First-principles data

WMn₃O₆ (R3̄, rhombohedral), neutral W vacancy (site 2 of 2), 40-atom cell / PBEsol+U (remark: not the ground state) / total magnetic moment per cell: 54 μB / largest local magnetic moment (spin contribution): 4.531 μB
NbGdO₄ (C2/c, monoclinic) / DFT (PBEsol) / formation energy per atom: -3.2 eV per atom
Y6GaBi2 (P-62m) / r2SCAN+D3(BJ)-ATM / density of states within about 0.4 eV of the Fermi energy: 1.240 states/eV per atom
CdBeSe₂ (Pmn2₁, orthorhombic), (100) face, 11.7 Å film / HSE06 hybrid DFT / ionization potential (IP): 6.4 eV
AlGa₅PSb₅ (P1, triclinic), neutral antisite Al on the Sb sublattice (site 2 of 5), 24-atom cell / DFT (PBEsol) / computed HOMO-LUMO energy gap ΔEHL: 0.000 eV
Al₂Ag₂Y (P4/nmm, tetragonal), (110) face, 4.2 Å film / N12 (remark: doubtful: it includes the strain energy of another functional's geometry) / surface energy: 1.3 J/m^2
H₂NiSeO₅ (C2/c, monoclinic), neutral H vacancy, 36-atom cell / r2SCAN meta-GGA / average outward displacement of the defect's nearest neighbors: 0.184 Å / maximum atomic displacement in the host lattice: 0.268 Å
Mg2Si3O8 (C2/m), (110) surface, 14.2 Å film / HISS / EA: 2.0 eV
PtPd6Au2 (C2/m) / EAM (force field) (remark: without LO-TO splitting) / highest-frequency Γ mode without LO–TO splitting: 192 cm-1
Al₂MnGe (Cmcm, orthorhombic) / r2SCAN meta-GGA (remark: doubtful: it includes the strain energy of another functional's geometry) / formation energy per atom: -0.1 eV per atom
TiSiO4 (P21/c) / DFT-LDA (remark: doubtful: it includes the strain energy of another functional's geometry) / formation energy per atom: -3.2 eV per atom
IrMn₅ (P6̄2m, hexagonal) / MACE-MPA-0 (machine-learned potential) / formation energy per atom: -0.1 eV per atom
La2AgSn2 (P4/mbm) / r2SCAN meta-GGA / unit-cell parameter a: 7.775 Å / c: 4.835 Å / ρ: 7.081 g cm⁻³ / mean distance to the closest neighbouring atom: 3.064 Å / shortest nearest-neighbor distance: 2.912 Å
Fe7Ni (R-3m), neutral Ni vacancy, 32-atom cell / DFT (PBEsol) / average outward displacement of the defect's nearest neighbors: -0.084 Å / maximum atomic displacement in the host lattice: 0.088 Å
GaY₂Te (Cmcm, orthorhombic), (001) face, 10.3 Å film / HSE06 hybrid DFT (remark: doubtful: it includes the strain energy of another functional's geometry) / surface energy: 1.1 J/m^2
NiCoLa (P6̄m2, hexagonal) / HSE12s / density of states within about 0.4 eV of the Fermi energy: 0.503 states/eV per atom
IrLa₂Ca (R3̄m, rhombohedral) / BEEF-vdW (remark: doubtful: it includes the strain energy of another functional's geometry) / formation energy per atom: -0.4 eV per atom
Sr2SiO4 (I4/mmm) / N12 / cell volume per atom: 12 A^3/atom
SrRh2Bi2 (P21/m), (010) surface, 4.7 Å film / DFT (PBEsol) / density of states within about 0.2 eV of the Fermi energy: 0.572 states/eV per atom
In2TiSe3 (P21/m) / rev-vdW-DF2 / cell volume per atom: 25 A^3/atom
CuAg₅Mg₂ (Pbam, orthorhombic), neutral antisite Ag on the Mg sublattice, 32-atom cell, from the pure elements / HSE06 hybrid DFT (remark: doubtful: it includes the strain energy of another functional's geometry) / E_form: 0.5 eV
CuSbS₃ (C2/m, monoclinic) / r2SCAN meta-GGA / electron band mass: 0.18 m0
TiSn2TaSe3S5 (Pm) / SOGGA / density of states within about 0.4 eV of the Fermi energy: 0.287 states/eV per atom
CuCo₂Ru (I4̄m2, tetragonal) / MACE-MPA-0 (machine-learned potential) / elastic constant C44: 125.5 GPa / Poisson's ratio (Hill): 0.297 / vL (polycrystal): 5.663 km s⁻¹ / S-wave velocity of the polycrystalline material: 3.042 km s⁻¹ / elastic Debye temperature θD: 441.5 K
BiAg₄Sb (F4̄3m, cubic), neutral Ag vacancy, 24-atom cell / DFT-LDA / density of states within about 0.4 eV of the Fermi energy: 0.400 states/eV per atom
WMoTi₆Si₈ (Cmmm, orthorhombic) / TM (remark: doubtful: it includes the strain energy of another functional's geometry) / formation energy referenced to the Pmmm phases of Ti₃MoSi₄ and Ti₃WSi₄: -0.397 meV atom⁻¹
hexagonal U₃O₈ / DFT (PBEsol) / cell volume per atom: 15 A^3/atom [experimental value: U3O8 (C222): volume = 15.08 Å³/atom (diffraction)]
Ag3MnF7 (Cm), (010) surface, 3.5 Å film / DFT (PBEsol) / EA: 5.1 eV
ordered K₀.₅Na₀.₅C (Pnma, orthorhombic) / N12-SX / computed bandgap: 5.6 eV
SnCdAsSb (R3m, rhombohedral), Zn-on-Cd substitution, 1 in 7 / HSE06 hybrid DFT / substitution energy: -0.2 eV
Na3N (Pm-3m), neutral Na vacancy, 32-atom cell, N-rich / DFT-LDA / E_form: 2.1 eV
Al₃Pt₂La (P6/mmm, hexagonal), neutral Pt vacancy, 36-atom cell / DFT (PBEsol) / density of states within about 0.4 eV of the Fermi energy: 0.517 states/eV per atom